Calculated properties

crystal, symmetry, system, theory, remark, phonon-limited resistivity at 300 K [μΩ cm], expt.
IrCuMg4, "P4/mmm, no. 123", -, DFT-r2SCAN, -, 6.6, -
zirconium mononitride, "R3m, no. 160", -, DFT-r2SCAN, doubtful, 61.6, "ZrN (NaCl type, Fm-3m): resistivity 13.6 μΩ cm (298 K)"
fluorite-type lanthanum dihydride, -, +2% biaxial strain in the (110) plane, DFT-PBEsol, -, 17.0, unstrained LaH2 (Fm-3m): resistivity 30 μΩ cm (295 K)
C54 titanium disilicide, -, -1% biaxial strain in the (010) plane, DFT-PBEsol, -, 10.2, "unstrained TiSi2 (C54, Fddd): resistivity 15 μΩ cm"
ordered V3W0.5Mo0.5, "Amm2, no. 38", -, DFT-r2SCAN, -, 23.6, -
TaNiSi, "F-43m, no. 216", at 20 GPa, DFT-r2SCAN, doubtful: two programs disagree under PBEsol, 79.2, -
Pd5CdAs, P4/mmm, -, DFT-PBEsol, -, 8.7, -
Ti3Ir2CuGa2Al, "Amm2, no. 38", -, DFT-PBEsol, doubtful, 111.1, -
HfTaCN, "Pmma, no. 51", -, DFT-PBEsol, -, 25.9, -
Zr2MoAu, Fm-3m, on the lattice of Ti2MoAu, DFT-PBEsol, -, 15.4, -
ScTiZn, "P4/nmm, no. 129", -, DFT-PBEsol, -, 62.8, -
RuPtNiAl3, "P4mm, no. 99", -, DFT-PBEsol, -, 11.6, -
ordered Hf0.5Zr1.5P, "I4mm, no. 107", -, DFT-r2SCAN, -, 38.3, -
HfNiP, "P6_3/mmc, no. 194", -, DFT-PBEsol, -, 35.9, -
Ag3Zn, "P6_3/mmc, no. 194", -, DFT-r2SCAN, -, 5.1, -
HfPdCu4, F-43m, -, DFT-PBEsol, -, 20.1, -
Y4SnN2S, "P-6m2, no. 187", -, DFT-r2SCAN, -, 36.1, -
ZrVW, Imma, -, DFT-PBEsol, -, 29.4, -
W2CuAl5, P4/mmm, -, DFT-r2SCAN, doubtful, 20.5, -
HfZrN, "P3m1, no. 156", -, DFT-PBEsol, -, 55.5, -
Nb3B4, "Immm, no. 71", -, DFT-r2SCAN, -, 9.8, resistivity 33.5 μΩ cm (300 K)
Mg6In2N, "Fm-3m, no. 225", -, DFT-PBEsol, -, 14.2, -
La2PdSn3, Cm, -, DFT-PBEsol, doubtful, 159.9, -
TaHfC2, "R3m, no. 160", -, DFT-PBEsol, -, 46.1, -
HfTa3CN3, "P3m1, no. 156", -, DFT-PBEsol, -, 37.3, -
Y2NiN2, "I4/mmm, no. 139", -, DFT-PBEsol, doubtful, 31.5, -
Ta2VGe6, C222, -, DFT-PBEsol, -, 56.2, -
Au2Ag2SnSb, "R3m, no. 160", -, DFT-PBEsol, -, 30.1, -
Sc2O, "I4_1/amd, no. 141", -, DFT-PBEsol, -, 54.9, -
Sr2Cu, "I4/mmm, no. 139", -, DFT-r2SCAN, -, 24.0, -
Sc2HfIn3, P4/mmm, -, DFT-PBEsol, -, 23.6, -
LaAuIn5, "P4/mmm, no. 123", -, DFT-r2SCAN, -, 22.2, -